2H-carborundum (P63mc, #186), (0001) biaxial strain, ε = +3% by PBEsol+D3(BJ) → mean atomic volume 11 A^3/atom; vs experiment: unstrained SiC (P63mc): volume = 10.34 Å³/atom (diffraction)
InGaN2 (P3m1) by DFT (LDA) → mean atomic volume 13 A^3/atom
cubic indium monophosphide (F-43m, #216), at p = 2 GPa by Vashishta (force field) → mean atomic volume 25 A^3/atom; vs experiment: InP (F-43m) at ambient pressure: volume = 25.41 Å³/atom (diffraction)
In4P3N (P-43m, #215) by DFT (PBEsol) → mean atomic volume 23 A^3/atom